DFT (PBEsol) predicts that TiSi3O8 in Pmmm, #47 has a calculated smallest direct gap of 1.086 eV. optB88-vdW predicts that TiWGe in I4mm has a cell volume per atom of 15.7 A^3/atom. PET-MAD-S 1.6 (machine-learned potential) predicts that ordered In0.5Ga0.5P0.5As0.5 in R3m, #160 has a lowest ω_opt(Γ) (< 0 if imaginary) of 42.96 cm-1. DFT (r2SCAN) gives BaTiS3 in C2/m (on the lattice of BaHfS3) a lowest ω_opt(Γ) (< 0 if imaginary) of -182.8 cm-1. PET-OMat-S (machine-learned potential) predicts that Ti3Cu2Al3 in P3m1 (remark: without LO-TO splitting) has a highest Γ-point phonon frequency of 331 cm-1. BLYP+D3(BJ) predicts that zinc-blende ZnS has a cell volume per atom of 19.5 A^3/atom. In the lab, it shows a volume of 19.78 Å³/atom (diffraction). DFT (r2SCAN) gives RuPt2Zn intermetallic in P4/mmm, #123 a DOS near EF (about ±0.2 eV) of 0.866 states/eV per atom, an avg. Fermi velocity vF of 3.894 10⁵ m/s, a direction-averaged ωp of 5.709 eV, a ħω_p,ab of 5.664 eV, an intraband plasma energy for polarisation parallel to the c axis of 5.797 eV and an orientationally averaged ρλ figure of merit of 7.548 10⁻¹⁶ Ω m². DFT (PBEsol) gives WRu2Cu intermetallic in P4/mmm, #123 an elastic-constant Debye temperature TD of 376.0 K. DFT (r2SCAN) gives the lutetium indium gallium oxide LuIn2GaO6 in P-6m2, #187 an average electron effective mass of 0.24 m_0. HSE12s+SOC predicts that WIr2In intermetallic in P4/mmm, #123 has a calculated Eg of 0.00 eV. HISS+SOC gives V2Ta in P-3m1 (on the lattice of V2W) a calculated Eg of 0.00 eV. Experiment gives unstrained V2Ta (C-15, Fd-3m) a band gap of 0 eV (a metal, no gap). DFT (PBEsol) predicts that K2SiF2Cl4 in C2/m, #12 has an average electron effective mass of 0.62 m_0. TASK predicts that ZnAg2SiS2Se2 in C2, #5 has an average electron effective mass of 0.23 m_0. DFT (r2SCAN) gives AlGaAsN in P3m1, #156 a cell volume per atom of 16.4 A^3/atom. PBEsol+D3 gives Al2Te3 in Cc (at 1.5 GPa) a calculated Eg of 1.36 eV. Experiment gives Al2Te3 (phase not stated) at ambient pressure a band gap of 2.4 eV. DFT (PBEsol) predicts that Hf2CAl in R3m has an electrical resistivity at 300 K of 16.6 μΩ·cm. PET-MAD-S 1.6 (machine-learned potential) gives ScRhPtSn intermetallic in I-4m2, #119 a Hill-averaged shear modulus GH of 45.54 GPa, an E_VRH of 123.6 GPa, an elastic stiffness coefficient c11 of 194.7 GPa, an elastic stiffness coefficient c12 of 95.85 GPa, an elastic stiffness coefficient c13 of 136.9 GPa and an elastic stiffness coefficient c33 of 179.9 GPa. rVV10 predicts that MoVSSe3 in P3m1, #156 has a cell volume per atom of 20.4 A^3/atom. DFT (r2SCAN) gives Mg5ZnS3Se3 in R3 a one-third of the trace of the high-frequency dielectric tensor of 4.266, a static refractive index n(0) averaged over directions of 2.065 and a ne − no of 0.030. DFT-LDA gives Zr3MoRu2 intermetallic in P4/mmm, #123 (remark: doubtful: it includes the strain energy of another functional's geometry) a formation energy per atom of -0.40 eV atom⁻¹. HISS predicts that TiHg intermetallic in P4/nmm, #129 (remark: without LO-TO splitting) has a highest Γ-point phonon frequency of 302 cm-1. HSE12s gives CaLaRu2Sn2 in P4mm (+3% biaxial strain in the (001) plane) (remark: without LO-TO splitting) a highest Γ-point phonon frequency of 200 cm-1. DFT (PBEsol) gives LiLa2CuO2Se2 in P-4m2 a static relative permittivity of 18.5. DFT (PBEsol) predicts that BaEu4Na intermetallic in P4/mmm, #123 has an elastic stiffness coefficient c13 of 10.70 GPa, an elastic stiffness coefficient c33 of 16.37 GPa, an elastic stiffness coefficient c44 of 14.23 GPa, a maximum site-projected spin moment of 7.395 Bohr magnetons, a polycrystalline Poisson's ratio ν (Hill average) of 0.238 and a polycrystalline P-wave velocity of 2.147 km/s.